First-principles data

Crystal  Space group  Case  Functional  Remark  Highest zone-center phonon [cm-1]  expt.
TaSiGe$_{2}$  P$\bar{4}$m2, No. 115  -  DFT-PBEsol  without LO-TO splitting  325  -
CdZn$_{5}$STe$_{5}$  P3m1, No. 156  -  Stillinger-Weber (force field)  without LO-TO splitting  391  -
TaW$_{3}$S$_{8}$  Pmm2, No. 25  -  GFN1-xTB (tight binding)  without LO-TO splitting  446  -
Mg$_{4}$SiGe  R$\bar{3}$m, No. 166  (0001) biaxial strain, ε$_{∥}$ = +1.6%, ε$_{⊥}$ = 0  DFT-PBE  without LO-TO splitting  273  -
Mo$_{6}$TiPt  Pm$\bar{3}$, No. 200  -  PET-OMAD-S (machine-learned potential)  without LO-TO splitting  275  -
cubic Ag$_{2}$O  Pn$\bar{3}$m, No. 224  -  DFT-PBEsol  without LO-TO splitting  566  highest zone-centre phonon 540 cm⁻¹ (powder, 300 K, far-infrared absorption)
Na$_{2}$MgCd  P6$_{3}$/mmc, No. 194  -  PET-MAD-S 1.6 (machine-learned potential)  without LO-TO splitting  197  -
Hg$_{2}$SSe  R3m, No. 160  fixed Cd$_{2}$SSe cell  PET-OMat-S (machine-learned potential)  without LO-TO splitting  239  -
ZrGeO$_{4}$  P$\bar{4}$m2, No. 115  -  rigid-ion Morse (force field)  without LO-TO splitting  1001  ZrGeO4 (I41/a): highest zone-centre phonon 802 cm⁻¹ (powder, Raman spectroscopy)
LiAg$_{7}$  Fm$\bar{3}$m, No. 225  -  PET-OMAD-S (machine-learned potential)  without LO-TO splitting  295  -
LuAlTa$_{2}$O$_{8}$  P2, No. 3  -  SevenNet-l3i5 (machine-learned potential)  without LO-TO splitting  801  -
C15 MgZn$_{2}$  -  -  MACE-MPA-0 (machine-learned potential)  without LO-TO splitting  231  -
In$_{6}$PAs$_{5}$  P3m1, No. 156  biaxially strained by +1.2% in the (0001) plane  DFT-PBEsol  without LO-TO splitting  304  -
zinc-blende HgSe  F-43m  +1.5% biaxial strain in the (001) plane  DFT-r2SCAN  without LO-TO splitting  116  unstrained HgSe (F-43m): highest zone-centre phonon 132 cm⁻¹ (far-infrared reflectivity)
In$_{5}$GaAs$_{6}$  P$\bar{4}$m2, No. 115  at 0.5 GPa  MACE-MPA-0 (machine-learned potential)  without LO-TO splitting  228  -
Ga$_{6}$Al$_{2}$P$_{7}$As  P3m1, No. 156  -  PET-OMat-S (machine-learned potential)  without LO-TO splitting  441  -
TiSe$_{2}$  -  two-dimensional (2D) nanosheet, biaxial in-plane strain ε = +1.5%  DFT-r2SCAN  without LO-TO splitting  301  -
LaHgAl$_{3}$  I4mm, No. 107  -  PET-MAD-S 1.6 (machine-learned potential)  without LO-TO splitting  336  -
B2 ScAg  Pm$\bar{3}$m, No. 221  -  PET-MAD-S 1.6 (machine-learned potential)  without LO-TO splitting  162  -
BiSbS$_{3}$  R3m, No. 160  fixed BiSbSe$_{3}$ cell  PBE+D3  without LO-TO splitting  243  -
trigonal Te  P3121  -  r2SCAN+D4  without LO-TO splitting  139  highest zone-centre phonon 144 cm⁻¹ (crystalline tellurium (helical chains), Raman spectroscopy)
Li$_{4}$TiS$_{3}$O  Cmc2$_{1}$, No. 36  -  SevenNet-l3i5 (machine-learned potential)  without LO-TO splitting  691  -
CsCl-type TiRu  -  -  DFT-PBEsol  without LO-TO splitting  228  -
WNbMo$_{2}$  Fm$\bar{3}$m, No. 225  -  DFT-PBE  without LO-TO splitting  242  -
CdF$_{2}$  P4$_{2}$/mnm, No. 136  -  DFT-r2SCAN  without LO-TO splitting  463  CdF2 (Fm-3m): highest zone-centre phonon 315 cm⁻¹ (300 K, Raman scattering)
BiGaS3  R3c  on the lattice of BiInS3  DFT-PBEsol  without LO-TO splitting  291  -
Sn$_{2}$GeS$_{3}$  P$\bar{3}$m1, No. 164  -  PET-OMAD-S (machine-learned potential)  without LO-TO splitting  224  -
Ga$_{4}$AlAs$_{5}$  I$\bar{4}$m2, No. 119  fixed Ga$_{4}$AlP$_{5}$ cell  DFT-PBE  without LO-TO splitting  417  -
CdZnSe2  R3m  -  Stillinger-Weber (force field)  without LO-TO splitting  318  -
AuBiAsI  R3m  -  PBE+D3(BJ)  without LO-TO splitting  257  -
MgCd$_{2}$CuS$_{4}$  P3m1, No. 156  -  PET-OMat-S (machine-learned potential)  without LO-TO splitting  342  -
SnO  -  two-dimensional (2D) nanosheet, biaxial in-plane strain ε = -0.8%  PBE+D3  without LO-TO splitting  546  -